Simulation summary

With mBEEF, we obtain for PtFeSi2 (P4/mmm, No. 123) a formation energy of -0.28 eV/atom.

With LDA, we obtain for Ba2IrZnO6 (Fm-3m) (+2% biaxial strain in the (001) plane) (remark: not the ground state) a density of states within about 0.2 eV of the Fermi level of 0.633 states/eV per atom, a spin polarisation near the Fermi level of 16.66 % and a largest spin moment on one atom of 0.983 μB.

With PET-OMat-S (machine-learned potential), we obtain for ZnHf2N (R-3m, No. 166) (+1.2% biaxial strain in the (0001) plane) an energy relative to the unstrained cell of 3.939 meV/atom and a mean in-plane stress, positive in tension of 3.314 GPa.

With MACE-MPA-0 (machine-learned potential), we obtain for Ir2CuZn5 (I4/mmm) a volume of 13.8 Å³/atom.

Calculations on HgCa2SSe2 (Cmc2_1, No. 36) with GGA-PBEsol yield a transverse speed of sound in a polycrystal of 1.515 km/s and an elastic Debye temperature of 166.4 K.

Calculations on VMoN2 (P-6, No. 174) with LDA (remark: doubtful: it includes the strain energy of another functional's geometry) yield a formation energy of -1.43 eV/atom.

With mBEEF, we obtain for low quartz (silicon dioxide) a volume of 13.0 Å³/atom. As measured, SiO2 (P3221) has a volume of 12.56 Å³/atom (298 K, diffraction).

With r²SCAN, we obtain for Mg3NBi (Pm-3m) a hole mass (harmonic mean over directions) of 0.161 m_e, a shear modulus (Hill average) of 62.90 GPa, a Young's modulus (Hill average) of 150.3 GPa, an elastic constant C11 of 147.2 GPa and an elastic constant C12 of 49.66 GPa.

Calculations on InTlNa2I4 (P2/m, No. 10) with r²SCAN yield a volume of 38.5 Å³/atom.

With vdW-DF3-opt2, we obtain for Pd3CdMgSi (R3m, No. 160) (+1.6% uniaxial strain along [1-100], other dimensions held) a density of states within about 0.2 eV of the Fermi level of 0.226 states/eV per atom, an energy relative to the unstrained cell of 2.279 meV/atom and a uniaxial stress, positive in tension of 3.044 GPa.

Calculations on SnCuTa (P6_3/mmc, No. 194) with MS2 yield a calculated band gap of 0.00 eV.

With HSE06, we obtain for PtSiS3 (C2/m, No. 12) a calculated smallest direct gap of 2.838 eV and a hole mass (harmonic mean over directions) of 0.949 m_e.

Calculations on Nb2VZrN4 (Pmm2, No. 25) with GGA-PBEsol yield an elastic Debye temperature of 729.9 K.

Calculations on RbK3Zn2As2H2 (Pm) (-1.2% uniaxial strain along [001]) with GGA-PBEsol (remark: without LO-TO splitting) yield a highest zone-center phonon of 1302 cm-1.

With optB86b-vdW, we obtain for Ni2Ti (Fd-3m, No. 227) a volume of 12.3 Å³/atom.

With HSE06, we obtain for Ga3InP3As (Amm2, No. 38) (-1% uniaxial strain along [001]) a calculated band gap of 1.76 eV.